{"compound": "AgGeO3", "space_group": "Pmma", "method": "HSE06", "sizes of the largest moments within atomic spheres (Ag) [μB]": 0.52}
{"compound": "NiMnNp2S5", "space_group": "Cmc2_1", "method": "r2SCAN", "nearest neighbours (Ni–S) [Å]": 2.22, "nearest neighbours (Mn–S) [Å]": 2.52, "nearest neighbours (Np–S) [Å]": 2.83}
{"compound": "C22H32N6O6", "space_group": "P-1", "method": "r2SCAN+rVV10", "volume [Å³/atom]": 8}
{"compound": "C10H20O2", "space_group": "P2_1", "method": "r2SCAN+rVV10", "distance to the next valence band [eV]": 0.00}
{"compound": "HgCd2In2Br6", "space_group": "P2/m", "method": "r2SCAN+rVV10", "nearest neighbours (Cd–Br) [Å]": 2.68, "nearest neighbours (Hg–In) [Å]": 2.79}
{"compound": "BaGa12Ge4", "space_group": "Im-3", "method": "r2SCAN", "states at the Fermi level [per eV per atom]": 0.34}
{"compound": "cubic Co3O4", "method": "r2SCAN+U", "field gradient Vzz (O) [×10²¹ V/m²]": -0.40, "field gradient's asymmetry (O)": 0.17, "quadrupole coupling size (O) [MHz]": 0.250, "highest NQR line (O) [MHz]": 0.074}
{"compound": "BaFe2O4", "space_group": "P6_322", "method": "r2SCAN+U", "largest spin moment within a sphere [μB]": 3.63, "mean spin splitting in the top 1 eV of filled states [eV]": 0.007, "mean spin splitting in the bottom 1 eV of empty states [eV]": 0.004, "best other order less best altermagnet [meV per magnetic atom]": 60, "lab value": "BaFe2O4 (gamma, stuffed tridymite, orthorhombic Cmc2_1, Cmc21): ordered moment 3.74 μB (for Fe, 300 K, neutron powder diffraction)"}
{"compound": "ZrPd6Zn5", "space_group": "Cmmm", "method": "r2SCAN", "energy of formation [eV/atom]": -0.6}
{"compound": "perovskite SrHfS3", "space_group": "Pnma", "method": "r2SCAN", "electrons per atom (filled shells, Hf 5d)": 2.6, "electrons per atom (filled shells, S 3p)": 4.9, "band centre from the valence band top (filled shells, S 3p) [eV]": -1.95}
{"compound": "CaSn7", "space_group": "Fm-3m", "method": "r2SCAN", "colour CIELAB (L*)": 94, "colour CIELAB (a*)": 0.00, "colour CIELAB (b*)": 0.00, "colour CIELAB (C*)": 0.00}
{"compound": "Rb3Li2ScF9", "space_group": "P-3m1", "method": "HSE06", "sizes of the largest moments within atomic spheres (F) [μB]": 0.34}